Simulation summary

DFT-PBE gives Sn3CdS4 [No. 166] an a-axis length of 4.088 angstrom, a unit-cell parameter c of 39.76 angstrom, a theoretical density of 5.166 g/cm3, an average nearest-neighbor distance of 2.868 angstrom, a smallest first-neighbour distance of cadmium of 2.796 angstrom and a longest Cd–X distance (X = first-shell neighbor) of 2.796 angstrom. DFT-PBE predicts that AlTiSm2O6 [No. 123] (at 1.5 GPa) has an a-axis length of 3.851 angstrom, a unit-cell parameter c of 7.649 angstrom, a theoretical density of 6.903 g/cm3, an average nearest-neighbor distance of 2.053 angstrom, a smallest first-neighbour distance of oxygen of 1.881 angstrom and a longest O–X distance (X = first-shell neighbor) of 1.944 angstrom. DFT-PBEsol gives NiCoFe2 [No. 47] (+3% biaxial strain in the (100) plane) an a-axis length of 2.429 angstrom, a unit-cell edge length b of 3.582 angstrom, a unit-cell parameter c of 5.145 angstrom, a theoretical density of 8.506 g/cm3, an average nearest-neighbor distance of 2.429 angstrom and a smallest first-neighbour distance of nickel of 2.429 angstrom. DFT-PBEsol predicts that α-BeSO4 has an a-axis length of 4.534 angstrom, a unit-cell parameter c of 6.923 angstrom, a theoretical density of 2.452 g/cm3, an average nearest-neighbor distance of 1.501 angstrom, a smallest first-neighbour distance of oxygen of 1.477 angstrom and a longest O–X distance (X = first-shell neighbor) of 1.620 angstrom. Experiment gives it a = 4.493, c = 6.894 Å (tetragonal) and a density of 2.43 g/cm³ (printed as specific gravity). DFT-PBEsol predicts that GaLaSrO4 [No. 107] (+1% uniaxial strain along [110]) has an a-axis length of 3.857 angstrom, a unit-cell parameter c of 12.44 angstrom, a theoretical density of 6.463 g/cm3, an average nearest-neighbor distance of 2.102 angstrom, a smallest first-neighbour distance of strontium of 2.402 angstrom and a longest Sr–X distance (X = first-shell neighbor) of 2.765 angstrom. Experiment gives unstrained GaLaSrO4 (K2NiF4 type, I4/mmm) a density of 6.388 g/cm³. DFT-PBE predicts that Mo6Ta [No. 69] (+1% uniaxial strain along [010]) has an a-axis length of 3.175 angstrom, a unit-cell edge length b of 4.558 angstrom, a unit-cell parameter c of 31.30 angstrom, a theoretical density of 11.10 g/cm3, an average nearest-neighbor distance of 2.725 angstrom and a smallest first-neighbour distance of molybdenum of 2.713 angstrom. DFT-PBEsol predicts that Cd4TiCaSb4 [No. 10] (-1.2% uniaxial strain along [010]) has an a-axis length of 7.230 angstrom, a unit-cell edge length b of 4.663 angstrom, a unit-cell parameter c of 7.673 angstrom, a theoretical density of 6.578 g/cm3, an average nearest-neighbor distance of 2.888 angstrom and a smallest first-neighbour distance of calcium of 3.153 angstrom. r2SCAN+D3(BJ) predicts that TiHf2Se6 [No. 164] has an a-axis length of 3.686 angstrom, a unit-cell parameter c of 18.39 angstrom, a theoretical density of 6.744 g/cm3 and an average nearest-neighbor distance of 2.627 angstrom. DFT-PBE gives Ti2CuMnY4O12 [No. 2] (-1.5% biaxial strain in the (001) plane) an a-axis length of 5.253 angstrom, a unit-cell edge length b of 5.678 angstrom, a unit-cell parameter c of 7.726 angstrom, a theoretical density of 5.495 g/cm3, an average nearest-neighbor distance of 2.010 angstrom and a smallest first-neighbour distance of manganese of 1.901 angstrom. DFT-PBE gives orthorhombic PtSi (+2.4% biaxial strain in the (001) plane) an a-axis length of 5.798 angstrom, a unit-cell edge length b of 3.721 angstrom, a unit-cell parameter c of 5.867 angstrom, a theoretical density of 11.71 g/cm3, an average nearest-neighbor distance of 2.447 angstrom and a smallest first-neighbour distance of silicon of 2.447 angstrom. In experiments on PtSi (Pnma), a = 5.61, b = 3.6, c = 5.95 Å (powder, X-ray diffraction, on the paper's own axes). In experiments on unstrained PtSi (MnP type, Pnma), the density is 12.394 g/cm³ (X-ray density). DFT-PBEsol gives ordered Hf0.5Zr0.5O2 [No. 11] (+0.5% uniaxial strain along [100]) an a-axis length of 5.179 angstrom, a unit-cell edge length b of 3.568 angstrom, a unit-cell parameter c of 7.133 angstrom, a theoretical density of 8.407 g/cm3, an average nearest-neighbor distance of 2.062 angstrom and a smallest first-neighbour distance of hafnium of 2.055 angstrom. rev-vdW-DF2 gives TiSiTe2 [No. 25] (at 3 GPa) an a-axis length of 3.691 angstrom, a unit-cell edge length b of 3.712 angstrom, a unit-cell parameter c of 6.798 angstrom, a theoretical density of 5.904 g/cm3, an average nearest-neighbor distance of 2.688 angstrom and a smallest first-neighbour distance of tellurium of 2.677 angstrom. DFT-PBEsol gives RuOsB4 [No. 25] (-1% biaxial strain in the (001) plane) an a-axis length of 2.828 angstrom, a unit-cell edge length b of 4.602 angstrom, a unit-cell parameter c of 4.057 angstrom, a theoretical density of 10.52 g/cm3, an average nearest-neighbor distance of 1.916 angstrom and a smallest first-neighbour distance of ruthenium of 2.162 angstrom. DFT-PBEsol predicts that Ag2MgGeTe4 [No. 82] (-1.6% biaxial strain in the (001) plane) has an a-axis length of 6.201 angstrom, a unit-cell parameter c of 12.72 angstrom, a theoretical density of 5.587 g/cm3, an average nearest-neighbor distance of 2.662 angstrom, a smallest first-neighbour distance of germanium of 2.615 angstrom and a longest Ge–X distance (X = first-shell neighbor) of 2.615 angstrom. PBE+U gives V2LaKO7 [No. 123] an a-axis length of 3.731 angstrom and a unit-cell parameter c of 10.75 angstrom. DFT-PBE predicts that CuMgPBr [No. 123] has an a-axis length of 3.814 angstrom, a unit-cell parameter c of 5.190 angstrom, a theoretical density of 4.372 g/cm3 and an average nearest-neighbor distance of 2.595 angstrom. DFT-PBEsol gives CrTi2Hf2C5 [No. 166] (-2% biaxial strain in the (0001) plane) an a-axis length of 3.039 angstrom, a unit-cell parameter c of 38.09 angstrom, a theoretical density of 9.237 g/cm3, an average nearest-neighbor distance of 2.140 angstrom, a smallest first-neighbour distance of carbon of 2.065 angstrom and a longest C–X distance (X = first-shell neighbor) of 2.242 angstrom. DFT-PBEsol predicts that MgSO [R3m] (+1.6% biaxial strain in the (0001) plane) has an a-axis length of 3.613 angstrom, a unit-cell parameter c of 11.81 angstrom, a theoretical density of 2.701 g/cm3, an average nearest-neighbor distance of 1.893 angstrom, a smallest first-neighbour distance of oxygen of 1.718 angstrom and a longest O–X distance (X = first-shell neighbor) of 1.718 angstrom. DFT-PBE gives SiC [No. 156] (-1.5% biaxial strain in the (0001) plane) an a-axis length of 3.048 angstrom, a unit-cell parameter c of 12.70 angstrom, a theoretical density of 3.259 g/cm3, an average nearest-neighbor distance of 1.873 angstrom, a smallest first-neighbour distance of silicon of 1.873 angstrom and a longest Si–X distance (X = first-shell neighbor) of 1.899 angstrom. Experimentally, unstrained SiC (α, P63mc) has a density of 3.15 g/cm³ (single crystal, whisker). DFT (r2SCAN) predicts that AgK2F4 [No. 139] has an a-axis length of 4.258 angstrom, a unit-cell parameter c of 13.45 angstrom, a theoretical density of 3.570 g/cm3, an average nearest-neighbor distance of 2.278 angstrom, a smallest first-neighbour distance of fluorine of 2.129 angstrom and a longest F–X distance (X = first-shell neighbor) of 2.236 angstrom. DFT-PBEsol predicts that KLaRu2O6 [Amm2] (+1.5% biaxial strain in the (001) plane) has an a-axis length of 7.465 angstrom, a unit-cell edge length b of 3.265 angstrom, a unit-cell parameter c of 9.989 angstrom, a theoretical density of 6.496 g/cm3, an average nearest-neighbor distance of 2.087 angstrom and a smallest first-neighbour distance of oxygen of 1.864 angstrom. DFT-PBE gives RuWNb2O8 [No. 35] (+2% biaxial strain in the (001) plane) an a-axis length of 7.041 angstrom, a unit-cell edge length b of 7.095 angstrom, a unit-cell parameter c of 5.666 angstrom, a theoretical density of 7.025 g/cm3, an average nearest-neighbor distance of 2.018 angstrom and a smallest first-neighbour distance of ruthenium of 2.032 angstrom. DFT (r2SCAN) predicts that Sr2OCl2 [No. 65] (at 3 GPa) has an a-axis length of 4.956 angstrom, a unit-cell edge length b of 13.34 angstrom, a unit-cell parameter c of 3.423 angstrom, a theoretical density of 3.846 g/cm3, an average nearest-neighbor distance of 2.659 angstrom and a smallest first-neighbour distance of oxygen of 2.382 angstrom. DFT-PBEsol gives AlGa6InN8 [No. 8] (+3% uniaxial strain along [100]) an a-axis length of 22.34 angstrom, a unit-cell edge length b of 3.194 angstrom, a unit-cell parameter c of 5.556 angstrom, a theoretical density of 5.853 g/cm3, an average nearest-neighbor distance of 1.952 angstrom and a smallest first-neighbour distance of gallium of 1.917 angstrom.